DFT results

r2SCAN+D3(BJ) predicts that a sheet of Ga4S3Te3 (Cm) (2 layers) has a cleavage energy of 0.20 J/m².
SG4 predicts that NbMoS2Se2 (Pmm2, No. 25) has a density of states within about 0.4 eV of the Fermi level of 0.539 states/eV per atom.
r²SCAN gives Ru substituting for Fe in FeAl (Pm-3m) (1 in 16) (remark: doubtful: the cells may differ in a second way, such as a distortion that only some of them made, so their differences needn't come from the stated change) a mean distance from the doped site to its 8 nearest neighbours of 2.553 Å.
SOGGA gives Cu3AsS2Se2 (Fmm2) a volume of 19.1 Å³ per atom.
r²SCAN gives the (100) surface of Cs2SCl4Br2 (I4/mmm) (11.1 Å film) a surface energy of 0.13 J/m².
HSE gives Mg substituting for Sr in SrO2 (Cmcm) (25% Mg) a calculated widest gap near the Fermi level of 4.970 eV and a calculated gap between filled and empty levels of 4.970 eV.
GGA-PBEsol gives LaRuSbO6 (11-20) (P312, No. 149) (7.9 Å film) a work function of 5.20 eV.
DFT-LDA predicts that the (110) surface of VPdAu (I4mm) (5.8 Å film) has a density of states within about 0.2 eV of the Fermi level of 0.880 states/eV per atom.
PET-OMat-S (machine-learned potential) gives Cu4MnSe4 (I-42m, No. 121) an elastic constant C44 of 25.16 GPa, a Poisson's ratio (Hill average) of 0.343, a longitudinal speed of sound in a polycrystal of 3.942 km/s, a transverse speed of sound in a polycrystal of 1.928 km/s and an elastic Debye temperature of 238.5 K.
MACE-MPA-0 (machine-learned potential) gives Nb5SeO (Cmmm, No. 65) (remark: doubtful: it includes the strain energy of another functional's geometry) a formation energy of -0.66 eV per atom.
r2SCAN+D3(BJ) gives the point defect Va_S^{0} (site 3 of 4) in NbW2MoS8 (Imm2, No. 44) (24-atom cell) a density of states within about 0.4 eV of the Fermi level of 0.326 states/eV per atom.
PET-OMat-S+D3(BJ) (machine-learned potential) predicts that Rb6Na2Au4BiSb3 (Cm, No. 8) has a bulk modulus of 19 GPa.
optB88-vdW predicts that the point defect In_W (11-fold site) in WAl4 (Cm, No. 8) (1 in 9) has a density of states within about 0.4 eV of the Fermi level of 0.264 states/eV per atom.
r2SCAN+SOC gives In2TeMoO8 (Cmmm, No. 65) a volume of 12.3 Å³ per atom.
r²SCAN gives a (101) film of Fe8N (about 8 Å thick) a net magnetic moment of 2.37 μB per atom.
WC gives the (110) surface of Sn5Te6 (C2/m) (6.2 Å film) (remark: doubtful: it includes the strain energy of another functional's geometry) a surface energy of 0.30 J/m².
mBEEF predicts that HfTi2Al2 (1 0 0) (P4/mbm, No. 127) (11.1 Å film) (remark: doubtful: it includes the strain energy of another functional's geometry) has a surface energy of 2.01 J/m².
r²SCAN gives the (0001) surface of TaRu3 (P63/mmc) (4.3 Å film) a density of states within about 0.2 eV of the Fermi level of 1.152 states/eV per atom.
GGA-PBEsol predicts that WCr8 (I4/mmm) has a density of states within about 0.2 eV of the Fermi level of 0.663 states/eV per atom.
GGA-PBEsol predicts that the point defect Va_Al^{0} in In3AlP4 (I-42m, No. 121) (32-atom cell) has a mean outward shift of the defect site's first shell of neighbours of -0.238 Å and a largest shift of a host atom of 0.244 Å.
When AgInO2 (R-3m) is measured, the optical gap is 2.1 eV (from a Tauc plot, at an unstated temperature, by diffuse reflectance, on a powder). TASK gives the point defect Au_In in delafossite AgInO2 (1 in 7) a calculated widest gap near the Fermi level of 0.969 eV and a calculated gap between filled and empty levels of 0.969 eV.
HSE predicts that Nb3AgHg (Fmm2, No. 42) has a volume of 18.3 Å³ per atom.
SG4 predicts that Sc4SbS4 (C2/m, No. 12) (remark: doubtful: it includes the strain energy of another functional's geometry) has a formation energy of -1.67 eV per atom.
r²SCAN gives the point defect Pt_Fe in full-Heusler Co2FeSi (12.5% Pt) a lattice constant a of 5.623 Å, a mean distance from the doped site to its 8 nearest neighbours of 2.502 Å and a change in volume per atom of 1.229 %.